{"compound": "monoclinic Ir3Se2Te4", "space_group": "C2/m, #12", "system": "+1.5% strain along [100], no Poisson relaxation", "method": "v2-sregTM", "mean density of states in a window of roughly ±0.2 eV centred on EF [states/eV per atom]": 0.188}
{"compound": "tetragonal Nb5Se4", "space_group": "I4/m, #87", "method": "r²SCAN+D3(BJ)", "mean density of states in a window of roughly ±0.2 eV centred on EF [states/eV per atom]": 0.510}
{"compound": "orthorhombic Lu2S3", "space_group": "Pnma, #62", "method": "MACE-MPA-0+D3(BJ) (machine-learned potential)", "volume [Å^3/atom]": 19.6}
{"compound": "Na3Ba3Sb2Bi", "space_group": "P-62m", "method": "GGA-PBEsol", "crystal density [g/cc]": 4.967, "average nearest-neighbor distance [Å]": 3.360, "lattice parameter along the a axis [Å]": 8.459, "unit cell dimension c [Å]": 5.036, "mean Ba-site bond distance (CN = 15) [Å]": 3.929}
{"compound": "rhombohedral Pd6In", "space_group": "R-3, #148", "method": "r²SCAN+D3(BJ)", "mean density of states in a window of roughly ±0.2 eV centred on EF [states/eV per atom]": 0.831}
{"compound": "tetragonal Sc2IrCo", "space_group": "I41/amd, #141", "method": "r²SCAN", "remark": "doubtful: it includes the strain energy of another functional's geometry", "energy relative to the P4/mmm ordering with 67% unlike pairs [meV/atom]": 6.389}
{"compound": "alpha-MoB2", "space_group": "P6/mmm", "method": "GGA-PBEsol", "volume [Å^3/atom]": 8.6, "experiment": "volume 8.14 Å³/atom (diffraction)"}
{"compound": "rhombohedral In3Al5As3Sb5", "space_group": "R3m, #160", "method": "PET-OMat-S (machine-learned potential)", "softest optical mode frequency at q = 0 (negative if unstable) [cm^-1]": 21.63}
{"compound": "trigonal WV2S2Se4", "space_group": "P3m1, #156", "system": "ferromagnetic order", "method": "rev-vdW-DF2", "volume [Å^3/atom]": 19.8}
{"compound": "SiC", "space_group": "P3m1", "system": "+0.75% shear strain between [11-20] and [0001]", "method": "HSE", "average nearest-neighbor distance [Å]": 1.878, "shortest center-to-vertex distance in the C coordination polyhedron [Å]": 1.878, "longest C bond length in the first coordination shell [Å]": 1.889}
{"compound": "Ag2S3", "space_group": "Immm", "method": "MGGAC", "calculated band-gap energy [eV]": 0.00}
{"compound": "L12 TiPd3", "system": "-1.2% isotropic strain within the (111) plane", "method": "optB88-vdW", "E_strain [meV/atom]": 5.068, "direction-averaged in-plane stress σip (positive for tension) [GPa]": -4.720}